{"compound": "CsBiF6", "space_group": "R-3", "method": "HSE06", "calculated Eg [eV]": 5.31}
{"compound": "KIF6", "space_group": "R3", "method": "HSE06", "calculated Eg [eV]": 5.88}
{"compound": "PtSiS", "space_group": "Pbca", "method": "r²SCAN", "calculated Eg [eV]": 1.34}
{"compound": "ZnP2N4", "space_group": "I-42d", "method": "HSE06", "calculated Eg [eV]": 5.09}
{"compound": "KTlHfO3", "space_group": "P21/m", "method": "HSE06", "calculated Eg [eV]": 3.18}
{"compound": "Li2NiO2", "space_group": "Immm", "system": "start: r²SCAN", "method": "GW (G0W0@r2SCAN)", "calculated Eg [eV]": 2.92}
{"compound": "Ca2NCl", "space_group": "R-3m", "method": "evGW0", "calculated Eg [eV]": 4.35}
{"compound": "Cu3PSe4", "space_group": "Pmn21", "method": "HSE06", "calculated Eg [eV]": 1.07, "observed": "optical gap 1.4 eV (at room temperature, by diffuse reflectance, on a powder)"}
{"compound": "RhI2Cl", "space_group": "C2/c", "method": "r2SCAN+rVV10", "calculated Eg [eV]": 1.16}
{"compound": "RbCuMnSe2", "space_group": "I-4m2", "method": "HSE06", "calculated Eg [eV]": 2.55}
{"compound": "NaTaN2", "space_group": "R-3m", "method": "HSE06", "calculated Eg [eV]": 2.25}
{"compound": "Ca5Ti2N10", "space_group": "I4/mmm", "method": "r²SCAN", "calculated Eg [eV]": 0.00}
{"compound": "Sc2TeO6", "space_group": "P42/mnm", "method": "PBE", "calculated Eg [eV]": 2.31}
{"compound": "Li3HgN", "space_group": "Pm-3m", "method": "HSE06", "calculated Eg [eV]": 0.00}
{"compound": "Ag3PSe4", "space_group": "I-42m", "method": "HSE06", "calculated Eg [eV]": 1.28}
{"compound": "AgTcF7", "space_group": "P1", "method": "r2SCAN+rVV10", "calculated Eg [eV]": 0.17}
{"compound": "CsCuSCl5", "space_group": "C2/c", "method": "r2SCAN+rVV10", "calculated Eg [eV]": 0.67}
{"compound": "CaMg4ZnP4", "space_group": "P3m1", "method": "HSE06", "calculated Eg [eV]": 1.65}
{"compound": "CaMg2As2", "space_group": "P-3m1", "method": "an optimally tuned hybrid with spin-orbit coupling", "calculated Eg [eV]": 2.13}
{"compound": "Na5LiSi2O7", "space_group": "P1", "method": "HSE06", "calculated Eg [eV]": 5.09}
{"compound": "HoScO2Cl2", "space_group": "P21/c", "method": "r2SCAN+rVV10", "remark": "4f levels left out", "calculated Eg [eV]": 4.54}
{"compound": "RbFeReO5", "space_group": "C2/m", "method": "r2SCAN+U", "calculated Eg [eV]": 0.77}
{"compound": "CsLaCd2Te4", "space_group": "P3m1", "method": "HSE06", "calculated Eg [eV]": 1.94}
{"compound": "Li3AuO4", "space_group": "Cmmm", "method": "r²SCAN", "calculated Eg [eV]": 0.00}
{"compound": "GaBr3", "space_group": "P21/c", "method": "HSE06", "calculated Eg [eV]": 4.51}
{"compound": "SnSe", "space_group": "Pm-3m", "method": "HSE06", "calculated Eg [eV]": 0.00, "observed": "SnSe (orthorhombic distorted rocksalt): band gap 0.9 eV"}
{"compound": "antifluorite K2S", "method": "HSE06", "calculated Eg [eV]": 3.36}
{"compound": "KCaBr3", "space_group": "Cmcm", "method": "PBE", "calculated Eg [eV]": 4.39}
{"compound": "Cs7V2F11", "space_group": "I4/mmm", "method": "r2SCAN+U", "calculated Eg [eV]": 2.47}
{"compound": "Ba4Fe3SnO12", "space_group": "Im-3", "method": "r²SCAN", "calculated Eg [eV]": 0.00}
{"compound": "FeCr2Se4", "space_group": "C2/m", "method": "HSE06", "calculated Eg [eV]": 1.30}
{"compound": "LuZnAl", "space_group": "P-6m2", "method": "r²SCAN", "calculated Eg [eV]": 0.00}